Simulation summary

Calculations on a silicon substitutional on aluminum (Si_Al) (site 1 of 2) in trigonal AlBN2 (P3m1) (-2% biaxial strain in the (0001) plane (indexed on the ordered cell), 1 in 8) with PBEsol (remark: doubtful) yield a M_tot per cell of 0.249 μB and a highest spin magnetic moment among all atomic sites of 0.010 μB. With PBEsol, we obtain for orthorhombic Nb2AsP(010) (Imm2) (film 3.4 angstroms in thickness) an E_vac − E_CBM of 4.95 eV. With PET-OMat-S (machine-learned potential), we obtain for rhombohedral Ta3Hf2C5 (R-3m) a formation energy per atom of -0.83 eV/atom. Calculations on a hydrogen substitutional on oxygen (H_O) in tetragonal IrO2 (P42/mnm) (substitution level 1/16) with PBEsol (remark: doubtful: it includes the strain energy of another functional's geometry) yield a ΔE_sub of 2.86 eV. Calculations on the (001) surface of PdSe2 (Pa-3) (9.4 Å film) with PBEsol yield a calculated bandgap energy of 0.00 eV. Measurements on bulk PdSe2 (Pbca) find a band gap of 0.4 eV (thermal gap). Calculations on the (11-20) surface of layered LiMoO2 (R-3m) (8.3 Å film) with PBEsol yield a mean distance to the closest neighbouring atom of 2.001 Å, a slab thickness d between the centres of the outermost atoms of 7.097 Å and a separation of the closest pair of atoms of 1.938 Å. With r2SCAN, we obtain for an iodine substitutional on selenium (I_Se) in rhombohedral Tl3AsSe3 (R3m) (substitution level 1/12) a M_tot per cell of 0.999 μB and a highest spin magnetic moment among all atomic sites of 0.180 μB. With PBE+D3(BJ), we obtain for a neutral W vacancy (site 2 of 4) in W4Se7Te (P3m1) (36-atom cell) a mean outward relaxation of the nearest neighbours around the defect of -0.013 Å and a displacement d_max of the most displaced host atom of 0.049 Å. Calculations on a (100) film of Ni2GeSi (about 9 Å thick, with Pd for the outermost Ge) with LDA yield a mean distance to the closest neighbouring atom of 2.277 Å, a geometric thickness (center to center of the outermost atoms) of 7.665 Å and a shortest interatomic distance between a substituted site and the remainder of the film of 2.441 Å. With PBE, we obtain for CuPt-ordered AlInP2(11-20) (film 8.1 angstroms in thickness) an E_vac − E_CBM of 4.02 eV. With r2SCAN, we obtain for tetragonal NbTaC2(110) (P4/mmm) (film 4.4 angstroms in thickness) a work function Φ of 3.25 eV. With SCAN, we obtain for δ-WN(11-20) (P-6m2) (film 8.6 angstroms in thickness) a work function Φ of 4.59 eV. Experiment gives WN (phase not stated) a work function of 5 eV. With HSE06@PBE, we obtain for monoclinic Al2PSb(010) (Cm) (film 4.1 angstroms in thickness) a calculated lowest direct bandgap of 2.529 eV. With LDA, we obtain for a neutral C vacancy (site 1 of 2) in Si2CGe (R3m) (32-atom cell) (remark: doubtful: the average over energy may be far from the value at the Fermi level itself, and can even change the other way) a DOS near EF (about ±0.4 eV) of 0.156 states/eV per atom. Calculations on L12 Ir3Sc(111) (Pm-3m) (film 9.0 angstroms in thickness) with r2SCAN yield a work function Φ of 4.52 eV. Calculations on a sheet of Ge2Sb4Se3Te5 (Cm) (1 layer) with rev-vdW-DF2 (remark: doubtful) yield an ionisation energy of 5.93 eV. With PBE, we obtain for hexagonal diamond Si (P63/mmc) a mean atomic volume of 20.5 Å³ per atom. When Si (Fd-3m) is measured, the volume is 20.02 Å³/atom (298 K, diffraction). Calculations on a chlorine substitutional on sulfur (Cl_S) (site 1 of 2) in trigonal SnSTe (P3m1) (substitution level 1/8) with PBE+D3(BJ) yield a lattice constant a of 3.897 Å, a cell parameter along the c axis of 12.28 Å, an average distance from the dopant site to its 3 nearest neighbors of 2.826 Å and a ΔV/V (per-atom volumes) of 1.604 %. With PBE, we obtain for orthorhombic W2NbTaSe8 (Pmm2) a DOS near EF (about ±0.4 eV) of 0.377 states/eV per atom. With MACE-MPA-0+D3(BJ) (machine-learned potential), we obtain for a neutral Te interstitial in In2Ga2Se3Te (P3m1) (32-atom cell, from the pure elements) a defect formation enthalpy ΔHf of 2.32 eV. Calculations on orthorhombic Ti6ZrHfO16 (Pmmm) with r2SCAN yield a reciprocal of the direction-averaged inverse hole effective mass of 2.176 m0. With LDA, we obtain for the (100) surface of Sr2CuO2Br2 (I4/mmm) (6.0 Å film) a calculated bandgap energy of 0.00 eV. With WC, we obtain for rhombohedral AlAg(11-20) (R-3m) (film 8.8 angstroms in thickness) (remark: doubtful: it includes the strain energy of another functional's geometry) a γ_surf of 1.14 J m-2. Calculations on Sc4PdPt3Sb4 (P-43m) with HSE06 yield a calculated bandgap energy of 0.76 eV.